Simulation summary

* rhombohedral Ge3Bi2Te6 [R3m, no. 160], under biaxial strain of +1.6% in the (0001) plane: rev-vdW-DF2 mean atomic volume 31.2 Å3/atom [expt.: unstrained Ge3Bi2Te6 (R3m): volume = 28.37 Å³/atom (diffraction)]